DFT results

## BiIn2Au2Sb in P-4m2, +3% (001) biaxial strain
WC results
theoretical band gap: 0.00 eV

## Zr4Si3GeTe2Se2 in Fmm2
MACE-MPA-0 (machine-learned potential) results
remark: doubtful: it relaxed to a cell whose proportions differ from the given one's by over 8%
transverse speed of sound in a polycrystal: 3.295 km/s
elastic Debye temperature: 399.2 K

## GaNaTe2 in P-4m2
r²SCAN results
volume: 34.1 Å³/atom

## TlAsTe2 in R3m
PET-OMAD-S (machine-learned potential) results
lowest optical phonon at the zone centre (negative if imaginary): 48.66 cm⁻¹
mean lattice thermal conductivity at 300 K: 0.759 W/(m K)
lattice thermal conductivity across the c axis at 300 K: 0.764 W/(m K)
lattice thermal conductivity along the c axis at 300 K: 0.749 W/(m K)
mean lattice thermal conductivity at 300 K with a single isotope of each element: 0.759 W/(m K)

## L12 AlNi3, +1.6% (001) biaxial strain
DFT-LDA results
remark: doubtful: the smearing may have much effect on the result
density of states within about 0.2 eV of the Fermi level: 1.166 states/eV per atom
mean Fermi velocity: 2.106 10⁵ m/s
largest spin moment on one atom: 0.000 μB
measured: unstrained AlNi3 (cubic Cu3Au type (L1_2), Pm-3m): ordered moment = 0.075 μB (for Ni, magnetisation)

## NbTa5N6 in P-62m
DFT-LDA results
remark: doubtful: it includes the strain energy of another functional's geometry
energy of mixing from NbN and TaN in the P63/mmc structure: -2.877 meV/atom

## RuYSi in P-6m2
PET-OMAD-S (machine-learned potential) results
remark: without LO-TO splitting
top optical phonon: 391 cm-1

## BeO in F-43m, +1.5% biaxial strain in the (001) plane
GGA-PBEsol results
remark: without LO-TO splitting
top optical phonon: 701 cm-1
measured: unstrained BeO (bromellite, P63mc): highest zone-centre phonon = 1097 cm⁻¹ (Raman)

## Al4IrCoTi4 in P-1
SevenNet-l3i5 (machine-learned potential) results
shear modulus (Hill average): 39.47 GPa
Young's modulus (Hill average): 108.3 GPa
highest zone-centre vibration of the computed cell: 402.6 cm⁻¹
energy of mixing from Ti2CoAl2 and Ti2IrAl2 in the C2/m structure: 6.317 meV/atom
Poisson's ratio (Hill average): 0.372
longitudinal speed of sound in a polycrystal: 5.619 km/s

## rock-salt MgSe, ε_[111] = -4.5%, uniaxial
DFT-LDA results
volume: 19.2 Å³/atom

## SOF2 in Pca21
PET-OMAD-S+D3(BJ) (machine-learned potential) results
volume: 16.9 Å³/atom

## Co2CaSi2 in I4/mmm
GGA-PBEsol results
resistivity times mean free path, ρλ (along c): 11.91 10⁻¹⁶ Ω m²

## NiO in Fm-3m
r2SCAN+rVV10 results
remark: not the ground state
net moment: 1.00 μB/atom

## HfScO2 in P63/mmc
HSE results
energy of formation: -2.49 eV/atom

## CdMg2Zn2STe4 in Cm
HSE12 results
mean electron mass: 0.17 m_e

## AlTa3C2 MAX phase, under 16 GPa pressure
r²SCAN results
density of states within about 0.4 eV of the Fermi level: 0.140 states/eV per atom

## SnGaV4C2 in P-6m2
GGA-PBEsol results
remark: without LO-TO splitting
top optical phonon: 698 cm-1

## delafossite AgInO2 in R-3m, -2.4% uniaxial strain along [1-100]
HSE results
theoretical band gap: 1.58 eV
measured: unstrained AgInO2 (α, delafossite, R-3m): band gap = 1.92 eV

## NiPtCo2Cu2 in P4/mmm, -1% (001) biaxial strain
r²SCAN results
strain normal to the (001) plane: 1.373 %

## KRb3I4 in Cmmm, -3% (001) biaxial strain
SCAN+rVV10 results
volume: 45.7 Å³/atom

## Sn6Si3Ge in R3m, under 4.5 GPa pressure
GGA-PBEsol results
volume: 26.8 Å³/atom

## Ge3Se5O in P1
GGA-PBEsol results
energy of formation: -0.36 eV/atom

## CuAu2Hf in P4/mmm
AM05 results
volume: 16.3 Å³/atom

## Al2PSb in Pmc21, +2.4% uniaxial strain along [001], other dimensions held
r2SCAN+D3(BJ)-ATM results
remark: doubtful
static permittivity: 11.0